DFT results

When NbRu (R-3m, #166) is calculated with PET-MAD-S 1.6 (machine-learned potential) (remark: doubtful: it relaxed to a cell whose proportions differ from the given one's by over 8%), the ΔE relative to the CsCl-type structure is 203.1 meV atom⁻¹.

When InS (indium monosulfide) (R3m, #160) (on the lattice of InSe) is calculated with HSE06@PBE, the theoretical lowest direct bandgap is 0.849 eV. In experiments on unstrained InS (β, orthorhombic), the smallest direct gap is 2.58 eV.

We ran PBE+U on Co11CuO16 (P2/m, #10) and found that its magnetization M is 0.07 μB per atom.

When GeSi9 (Cm) is calculated with GFN1-xTB (tight binding) (remark: doubtful), the electron effective mass is 0.37 mₑ.

When FePTe3 (C2/m) is calculated with vdW-DF-C09, the average DOS within approximately ±0.2 eV of the Fermi level is 0.571 states/eV per atom.

We ran DFT (PBEsol) on Fe3MnNi12 (P4/mmm, #123) (+1.6% biaxial strain in the (001) plane, other dimensions held) and found that its magnetization M is 1.22 μB per atom.

When α-cristobalite silica (P4_12_12, #92) is calculated with DFT (r2SCAN), the volume is 14.3 Å³ per atom. Experimentally, it has a volume of 14.35 Å³/atom (diffraction).

When PbTaTe3 (P6_3/mmc, #194) (at 1 GPa) is calculated with DFT (PBEsol), the average DOS within approximately ±0.2 eV of the Fermi level is 0.572 states/eV per atom.

When Ge8SSe7 (Cm) (-0.75% uniaxial strain along [010]) is calculated with rev-vdW-DF2, the elastic strain energy is 0.213 meV atom⁻¹ and the uniaxial stress (tension positive) is -0.392 GPa.

We ran DFT (PBEsol) on Ta2O5 (tantalum pentoxide) (Cmmm, #65) (-3.6% biaxial strain in the (001) plane) and found that its elastic strain energy is 76.73 meV atom⁻¹ and its mean in-plane stress (negative in compression) is -26.66 GPa.

When ordered Sn0.5Si0.5O2 (Cmmm, #65) is calculated with GW (G0W0 from PBE), the theoretical band-gap energy is 4.06 eV.

We ran DFT (PBEsol) on Nb2Sc (P6_3/mmc, #194) and found that its density ρ is 6.841 g cm⁻³, its average nearest-neighbor distance is 2.783 Å, its cell parameter a is 4.805 Å, its lattice parameter c is 5.604 Å and its mean bond length between the Sc site and its 11 nearest neighbours is 2.961 Å.

We ran PET-OMAD-S (machine-learned potential) on LuRe6Sn6 (P6/mmm, #191) (-2.4% biaxial strain in the (0001) plane) and found that its volume is 17.8 Å³ per atom.

When BiGeSb3Se7 (P3m1, #156) is calculated with rVV10, the volume is 27.8 Å³ per atom.

When ordered Cd0.2Zn0.8Te (I-4m2, #119) (+1% biaxial strain in the (001) plane) is calculated with bond-order (force field), the volume is 28.8 Å³ per atom.

When ordered Cd0.5Zn0.5Se (R3m, #160) is calculated with PBE+D4, the heat of formation is -0.59 eV per atom.